Calculated properties

Fe₄V₃O₁₂ (P1) was studied in a learned potential, on a structure that the potential relaxed and DFT didn't, where its volume of the MLFF-optimized structure without DFT optimization equals 10.23 Å³ per atom, its MLIP formation energy (MLIP-relaxed structure, no DFT relaxation) equals -2.016 eV/atom and its MLP-predicted formation energy with respect to competing phases for a structure relaxed by the MLP only, without DFT equals 82 meV per atom.

Within a learned potential, on a structure that the potential relaxed and DFT didn't, CrV₂O₇ (P1) is found to have a volume of the MLFF-optimized structure without DFT optimization of 15.49 Å³ per atom, a MLIP formation energy (MLIP-relaxed structure, no DFT relaxation) of -2.145 eV/atom and a MLP-predicted formation energy with respect to competing phases for a structure relaxed by the MLP only, without DFT of 84 meV per atom.

barium monoferrite (BaFe₂O₄) (R3̄) was studied in a learned potential, on a structure that the potential relaxed and DFT didn't, where its volume of the MLFF-optimized structure without DFT optimization equals 15.19 Å³ per atom, its MLIP formation energy (MLIP-relaxed structure, no DFT relaxation) equals -2.101 eV/atom and its MLP-predicted formation energy with respect to competing phases for a structure relaxed by the MLP only, without DFT equals 94 meV per atom. When BaFe2O4 (Cmc21) is measured, the volume is 15.47 Å³/atom (diffraction).

Within a learned potential, on a structure that the potential relaxed and DFT didn't, CaMgPd3Be (R-3m) is found to have a volume of the MLFF-optimized structure without DFT optimization of 16.02 Å³ per atom, a MLIP formation energy (MLIP-relaxed structure, no DFT relaxation) of -0.583 eV/atom and a MLP-predicted formation energy with respect to competing phases for a structure relaxed by the MLP only, without DFT of 104 meV per atom.

Within a learned potential, on a structure that the potential relaxed and DFT didn't, AgInSn₂S₆ (C2/m) is found to have a volume of the MLFF-optimized structure without DFT optimization of 22.44 Å³ per atom, a MLIP formation energy (MLIP-relaxed structure, no DFT relaxation) of -0.516 eV/atom and a MLP-predicted formation energy with respect to competing phases for a structure relaxed by the MLP only, without DFT of 30 meV per atom.

Cs2LiV3N6 (C2) was studied in a learned potential, on a structure that the potential relaxed and DFT didn't, where its volume of the MLFF-optimized structure without DFT optimization equals 16.08 Å³ per atom, its MLIP formation energy (MLIP-relaxed structure, no DFT relaxation) equals -0.599 eV/atom and its MLP-predicted formation energy with respect to competing phases for a structure relaxed by the MLP only, without DFT equals 168 meV per atom.

Within a learned potential, on a structure that the potential relaxed and DFT didn't, Li₇Sn₂SbO₁₀ (C2/m) is found to have a volume of the MLFF-optimized structure without DFT optimization of 9.61 Å³ per atom, a MLIP formation energy (MLIP-relaxed structure, no DFT relaxation) of -2.142 eV/atom and a MLP-predicted formation energy with respect to competing phases for a structure relaxed by the MLP only, without DFT of 17 meV per atom.

Zn3B5N7 (P321) was studied in a learned potential, on a structure that the potential relaxed and DFT didn't, where its volume of the MLFF-optimized structure without DFT optimization equals 12.22 Å³ per atom, its MLIP formation energy (MLIP-relaxed structure, no DFT relaxation) equals -0.346 eV/atom and its MLP-predicted formation energy with respect to competing phases for a structure relaxed by the MLP only, without DFT equals 550 meV per atom.